Calculated properties

alpha-quartz SiO2 (space group P3121), +3% biaxial strain in the (0001) plane, other dimensions held by HSE06@PBE → calculated smallest direct gap 7.820 eV [expt.: unstrained SiO2 (P42/mnm): optical gap = 8.75 eV (single crystal, 290 K, optical absorption threshold)]
GaBPSb (space group P3m1), -3% uniaxial strain along [0001] by DFT (PBE) → calculated smallest direct gap 0.549 eV
CaCN2 (space group R-3m), at 4 GPa by DFT (PBE) → calculated smallest direct gap 4.293 eV
calcite-type MgCO3 by HSE06@PBE → calculated smallest direct gap 7.696 eV
Li2O (space group Fm-3m) by GLLB-SC → calculated smallest direct gap 9.188 eV
SrAs2O6 (space group P-31m) by PBE0@PBE → calculated smallest direct gap 6.386 eV
Sc2O3 (space group P-3m1) by HSE06 hybrid DFT → calculated smallest direct gap 5.684 eV [expt.: Sc2O3 (cubic, Ia-3): band gap = 6.0 eV]
zinc-blende CdTe (space group F-43m) by rSCAN → calculated smallest direct gap 1.204 eV [expt.: band gap = 1.45 eV (cubic)]
ZrSiC2 (space group R3m), +0.75% uniaxial strain along [0001] by GW (G0W0@PBEsol) → calculated smallest direct gap 1.401 eV
SiSn (space group P6_3mc), +2.25% biaxial strain in the (0001) plane by PBE0 → calculated smallest direct gap 1.110 eV
ScAlNAs (space group P3m1) by HSE06 hybrid DFT → calculated smallest direct gap 2.377 eV
BN (space group F-43m), +3% biaxial strain in the (001) plane, other dimensions held by PBE+D3 → calculated smallest direct gap 8.227 eV [expt.: BN (hexagonal (layered), P63/mmc): smallest direct gap = 6.42 eV (film, 300 K, photocurrent excitation spectroscopy)]
rutile SnO2, -1.5% biaxial strain in the (001) plane by HSE06@PBE → calculated smallest direct gap 2.885 eV [expt.: SnO2 (P42/mnm): band gap = 3.5 eV (n-type electrode)]
CdZnTe2 (space group P-4m2) by WC → calculated smallest direct gap 0.787 eV
3C-SiC (space group F-43m), +4.5% biaxial strain in the (110) plane by GLLB-SC → calculated smallest direct gap 4.789 eV [expt.: unstrained SiC (cubic, F-43m): smallest direct gap = 6.0 eV (300 K)]
VFeBi (space group F-43m) by DFT (PBEsol) → calculated smallest direct gap 1.013 eV
cubic BAs, -2.25% uniaxial strain along [110], other dimensions held by HSE06@PBE → calculated smallest direct gap 3.767 eV [expt.: unstrained BAs (F-43m): smallest direct gap = 4.12 eV (298 K, ellipsometry)]
ScAlN2 (space group R3m), +1.6% uniaxial strain along [1-100] by DFT (PBE) → calculated smallest direct gap 3.140 eV
GaAl2As3 (space group P3m1) by HSE06@PBE → calculated smallest direct gap 1.888 eV
Al3P2As (space group P3m1) by PBE0 → calculated smallest direct gap 3.973 eV
AlBPSb (space group P3m1), at 6 GPa by PBE0 → calculated smallest direct gap 2.907 eV
KInS2 (space group R-3m) by HSE06@PBE → calculated smallest direct gap 3.127 eV
ScInN2 (space group P3m1) by GW (G0W0@PBE) → calculated smallest direct gap 1.873 eV
Ge5Si (space group P3m1) by DFT (PBEsol) → calculated smallest direct gap 0.302 eV
AlGaN2 (space group P-4m2) by HSE06@PBE → calculated smallest direct gap 4.077 eV
β-SrBr2 (space group Fm-3m) by RPBE → calculated smallest direct gap 4.773 eV
Ga2AlP3 (space group I-4m2) by DFT-LDA → calculated smallest direct gap 1.657 eV
fluorite CdF2 (space group Fm-3m), -1.6% biaxial strain in the (001) plane by HSE06@PBE → calculated smallest direct gap 5.589 eV [expt.: unstrained CdF2 (Fm-3m): smallest direct gap = 8.7 eV]
hexagonal La2O3 (space group P-3m1), -1.2% biaxial strain in the (0001) plane by HSE06@PBE → calculated smallest direct gap 5.817 eV [expt.: La2O3 (C-form, Ia-3): optical gap = 5.6 eV (film, onset of strong absorption, UV absorption edge)]
zinc-blende ZnSe by r²SCAN+rVV10 → calculated smallest direct gap 1.827 eV [expt.: band gap = 2.7 eV (bulk)]
AlBN2 (space group P3m1), +2.4% biaxial strain in the (10-10) plane by mBJ → calculated smallest direct gap 5.533 eV
zinc-blende CdSe, +2.4% biaxial strain in the (001) plane by WC → calculated smallest direct gap 0.294 eV [expt.: unstrained CdSe (sphalerite, F-43m): band gap = 1.7 eV (300 K, direct)]